{"formula": "Lu2 S2 Se1", "sg": "Immm", "xc": "MACE-MPA-0+D3(BJ) (machine-learned potential)", "volume [Å³ per atom]": 24.3}
{"formula": "Ni1 O2", "sg": "R-3m", "xc": "r2SCAN+rVV10", "volume [Å³ per atom]": 9.7}
{"formula": "Mo3 Nb5", "sg": "P4/mmm", "case": "at 3 GPa", "xc": "r2SCAN+SOC", "volume [Å³ per atom]": 16.8}
{"formula": "Cd3 Mg2 Se5", "sg": "R3m", "xc": "PET-OMAD-S (machine-learned potential)", "volume [Å³ per atom]": 27.3}
{"formula": "Mg5 Pd1 Sn1", "sg": "P4/mmm", "xc": "SG4", "volume [Å³ per atom]": 20.9}
{"formula": "Ga2 O4 Sr1", "sg": "C2", "xc": "DFT (PBEsol)", "volume [Å³ per atom]": 14.4, "experiment": "Ga2 O4 Sr1 (P21/c): volume = 14.42 Å³/atom (diffraction)"}
{"formula": "ZnAl4As4S", "sg": "R3m", "xc": "r2SCAN+D3(BJ)-ATM", "volume [Å³ per atom]": 22.0}
{"formula": "In3Al2PSb4", "sg": "R3m", "xc": "r2SCAN+SOC", "volume [Å³ per atom]": 30.8}
{"formula": "Ge1 Si5 Sn4", "sg": "R3m", "case": "at 2 GPa", "xc": "HSE06 hybrid DFT", "volume [Å³ per atom]": 25.2}
{"formula": "MgZnS2", "sg": "R3m", "case": "-4.5% biaxial strain in the (0001) plane", "xc": "DFT (PBEsol)", "volume [Å³ per atom]": 19.6}
{"formula": "Ga1 Ni1 Zn1", "sg": "Amm2", "xc": "PET-OMat-S (machine-learned potential)", "volume [Å³ per atom]": 15.3}
{"formula": "Cd1 Mg3 O4", "sg": "C2/m", "xc": "TM", "volume [Å³ per atom]": 10.4}
{"formula": "Ba2 Ca1 O5 Si1", "sg": "P-42m", "xc": "r2SCAN meta-GGA", "volume [Å³ per atom]": 16.7}
{"formula": "Hf4 S7 Te1", "sg": "Pm", "xc": "HSE06+D3(BJ)", "volume [Å³ per atom]": 22.3}
{"formula": "Mo1 N1", "sg": "P6_3/mmc", "xc": "DFT (PBEsol)", "volume [Å³ per atom]": 9.8, "experiment": "Mo1 N1 (P63mc): volume = 10.01 Å³/atom (diffraction)"}
{"formula": "Cu3 Sc1", "sg": "Fm-3m", "xc": "r2SCAN meta-GGA", "volume [Å³ per atom]": 13.9}